Calculated properties

CaNi₄In in F4̄3m was studied in DFT (r2SCAN) (remark: the magnetic order is undecided), where its net magnetic moment equals 0.10 μB/atom. ThSb₂ in P4/nmm was studied in DFT (r2SCAN), where its density equals 8.82 g/cm³, its energy above competing phases equals -61 meV/atom, its cohesive energy equals 4.60 eV/atom and its states at Fermi level equals 0.34 per eV per atom. Sc3Ti2Ge3 in P63/mcm was studied in DFT (PBE), where its volume equals 18.4 Å³/atom. Ba₂CoTaSe₆ in P3̄m1 was studied in DFT (r2SCAN), where its formation energy equals -1.34 eV/atom. CsCuZnF₆ in Imma was studied in DFT (PBE), where its density equals 4.37 g/cm³, its energy above competing phases equals -13 meV/atom and its cohesive energy equals 3.44 eV/atom. Within DFT (r2SCAN), L10 TaIr is found to have a density of 19.58 g/cm³, a cohesive energy of 8.19 eV/atom and a states at Fermi level of 0.68 per eV per atom. Within HSE06+D3, Tl₂Hg₃Se₃S in P1̄ is found to have a computed band gap of 1.70 eV. In the lab, Li2GeO3 (Cmc21) shows a volume of 10.66 Å³/atom (diffraction). Within DFT (r2SCAN), Li₂GeO₃ in C2 is found to have a volume of 10.4 Å³/atom. SiB₂O₅ in I4̄ was studied in DFT (PBE), where its volume equals 25.2 Å³/atom. Cr₇Ni₂Sb₈ in Cm was studied in DFT (r2SCAN), where its volume equals 20.0 Å³/atom. Within r2SCAN+D4, (HNO₃)₂(Cl₂) in P2₁/c is found to have a volume of 14.0 Å³/atom. When Li3TaO4 (alloy, Fm-3m) is measured, the smallest direct gap is 4.95 eV (diffuse reflectance). Within hybrid DFT (HSE06), Li3TaO4 in I-42m is found to have a computed least direct gap of 7.29 eV. Within r2SCAN+rVV10, YPd₂Sb in Fm3̄m is found to have a formation energy of -0.90 eV/atom. Within DFT (r2SCAN), Na₅La₆O₆Br₁₃ in Cmm2 is found to have a formation energy of -2.53 eV/atom. Within r2SCAN+U, KNaMn₂O₄ in Pm is found to have a largest atomic moment of 3.33 μB, a magnetisation of 0.00 T and a lead of parallel spins over the best other order of -53 meV per magnetic atom. Mn₅(AsF₆)₂F₁₈ in P1̄ was studied in r2SCAN+U, where its formation energy equals -2.35 eV/atom. Within hybrid DFT (HSE06), LuCu₂ScS₄ in Pmc2₁ is found to have a computed band gap of 2.36 eV. Within DFT (r2SCAN), ScMgAl in P6̄2m is found to have a formation energy of -0.24 eV/atom. Within r2SCAN+rVV10, CsCu₂Cl₃ in Cmcm is found to have a net magnetic moment of 0.00 μB/atom. Within DFT (r2SCAN), tetragonal Mg₂CoH₅ is found to have a net magnetic moment of 0.00 μB/atom. RbYSe₂ in R3̄m was studied in r2SCAN+rVV10, where its density equals 4.56 g/cm³, its energy above competing phases equals -172 meV/atom and its cohesive energy equals 4.68 eV/atom. CsWMoCl7 in P21 was studied in r2SCAN+U+rVV10, where its computed least direct gap equals 2.74 eV. CoCrO(PO4) in C2/c was studied in r2SCAN+U, where its net magnetic moment equals 0.00 μB/atom. Within hybrid DFT (HSE06), Ga₄B₉N₉S₄ in P3m1 is found to have a computed least direct gap of 2.64 eV.